Simulation summary

## rhombohedral Mn₃Mg₂LiO₈ (space group R3m, No. 160)
GGA-PBEsol results
magnetic moment per atom: 0.57 μB per atom

## triclinic VNbZnCdO₇ (space group P1, No. 1)
GGA-PBE results
density ρ: 4.494 g/cm3
average distance from each atom to its closest neighbor: 1.831 angstrom
cell parameter a: 5.363 angstrom
b lattice parameter: 5.429 angstrom
cell length c: 5.906 angstrom
V–neighbour distance averaged over the 4 closest atoms: 1.723 angstrom

## rhombohedral GeSi₂N₄ (space group R3m, No. 160), Sb(Ge) center (4-fold site), 1 in every 4 substituted
revPBE+D3(BJ) results
computed largest Eg near the Fermi energy: 2.058 eV
computed HOMO-LUMO energy gap ΔEHL: 0.000 eV

## rhombohedral Al₄GaAs₃Sb₂ (11-20) (space group R3m, No. 160), thickness t = 8.3 Å
rSCAN results
conduction band minimum below the vacuum level: 4.16 eV

## HfTaC2 (space group P4/mmm), F substituting for C (next to 2 Hf and 4 Ta), 1 in 16
DFT-LDA results
average DOS within approximately ±0.4 eV of the Fermi level: 0.285 states/eV per atom

## LiLa5Si4 (space group Amm2)
MACE-MPA-0 (machine-learned potential) results
volume per atom: 27.9 Å^3/atom

## Ag3Bi (space group Pm-3m), Pb substituting for Bi, 1 in 8
TPSS results
remark: doubtful: it includes the strain energy of another functional's geometry
substitution energy: 0.07 eV

## monoclinic ordered Sc₂Se₀.₅Te₂.₅ (space group Cm, No. 8), freestanding sheet, 2L
vdW-DF results
conduction band minimum below the vacuum level: 4.84 eV

## rhombohedral ordered GeTe₀.₂₅Se₀.₇₅ (space group R3m, No. 160)
DFT-LDA results
volume per atom: 22.7 Å^3/atom

## tetragonal ordered Si₀.₇₅Ge₀.₂₅ (space group P-4m2, No. 115)
r²SCAN results
remark: doubtful: it includes the strain energy of another functional's geometry
mixing energy relative to Si and Ge in the Fd-3m structure: 12.55 meV atom⁻¹

## TiSiO4 (space group F-43m)
SevenNet-l3i5 (machine-learned potential) results
volume per atom: 21.0 Å^3/atom

## trigonal B₂PSb (11-20) (space group P3m1, No. 156), thickness t = 8.7 Å
GGA-PBEsol results
remark: doubtful: it includes the strain energy of another functional's geometry
surface energy per unit area: 1.00 J m⁻²

## MgSiN2 (space group R3m)
PBE+D3(BJ) results
K0: 160 GPa
expt.: MgSiN2 (Pna21): bulk modulus = 184 GPa (powder)

## orthorhombic Mg₂HgSeTe₂ (100) (space group Imm2, No. 44), thickness t = 4.5 Å
GGA-PBEsol results
average distance from each atom to its closest neighbor: 2.651 angstrom
film thickness (nucleus to nucleus): 2.753 angstrom
minimum atomic pair distance r_min: 2.563 angstrom

## Cu3Au-type MnNi₃ (111), thickness t = 8.1 Å
GGA-PBEsol results
average distance from each atom to its closest neighbor: 2.446 angstrom
film thickness (nucleus to nucleus): 6.204 angstrom
minimum atomic pair distance r_min: 2.440 angstrom

## hexagonal Nb₂TaP₃ (space group P-6m2, No. 187), neutral P(Nb) center, cell size N_atoms = 24
LAK results
average DOS within approximately ±0.4 eV of the Fermi level: 0.325 states/eV per atom